First-principles data

| Compound | Symmetry | Method | Bulk modulus B [GPa] | experiment |
|---|---|---|---|---|
| MoMnAl2Ge2 | #5 | r2SCAN | 128 | - |
| MnCoGe4 | #87 | r2SCAN | 100 | - |
| CoTi2Se4 | #12 | r2SCAN | 71 | - |
| AgZn2(PO4)2 | #14 | r2SCAN | 93 | - |
| BaAu2S2 | #141 | r2SCAN | 39 | - |
| Mg6MnV2O9 | #12 | r²SCAN+U | 169 | - |
| ZrSe2S | #62 | r²SCAN+rVV10 | 41 | - |
| Li3CoMnAlMo2O8 | #21 | r²SCAN+U | 154 | - |
| NaSnN | #186 | r2SCAN | 59 | - |
| SnGeSeS | #11 | r²SCAN+rVV10 | 30 | - |
| CuNiGeO4 | Imma | r²SCAN+U | 186 | - |
| Rb8Ba6Lu6PdTe7O42 | #148 | r2SCAN | 134 | - |
| La2Co3Ni7 | P6/mmm | r2SCAN | 135 | - |
| Ag4Cu5O10 | P-1 | r2SCAN | 69 | - |
| SrCa2LaNiFeNb2O12 | #9 | r2SCAN | 145 | - |
| CrMnAlSi3 | #38 | r2SCAN | 200 | - |
| NiMo6S8 | P-1 | r2SCAN | 76 | - |
| CuAl2-type FeGe2 | - | r2SCAN | 117 | - |
| NbWB2 | #109 | r2SCAN | 314 | - |
| ZnV5(PO4)4 | C2/m | r²SCAN+U | 152 | - |
| Cs2Te | #122 | r²SCAN+rVV10 | 9 | - |
| TiO2-II | Pbcn | r2SCAN | 229 | bulk modulus 206 GPa (quasi-hydrostatic compression in a laser-heated diamond anvil cell) |
| Zr4TaWTc4C5 | P4mm | r2SCAN | 267 | - |
| ZrTcO4 | #109 | r2SCAN | 227 | - |